First-principles data

A nanosheet of 2H-tin disulfide (P-3m1, #164) (3-layer stack) was studied in PBE+D3(BJ), where its ionization potential equals 6.67 eV. As measured, SnS2 (P-3m1) has an ionisation energy of 6.44 eV (single crystal, 300 K, slight surface contamination, possible band bending, XPS).

The (11-20) surface of Al2NP (P3m1) (6.9 Å film) was studied in DFT (PBEsol), where its ionization potential equals 5.31 eV.

A nanosheet of monoclinic germanium phosphide (C2/m, #12) (3-layer stack) was studied in r²SCAN+rVV10, where its ionization potential equals 4.96 eV.

A (100)-oriented surface of tetragonal strontium titanate (film 11.0 angstroms in thickness) was studied in DFT (PBEsol), where its ionization potential equals 6.31 eV. Experiment gives SrTiO3 (cubic perovskite, Pm-3m) an ionisation energy of 7.5 eV ((001) face, photoelectron spectroscopy).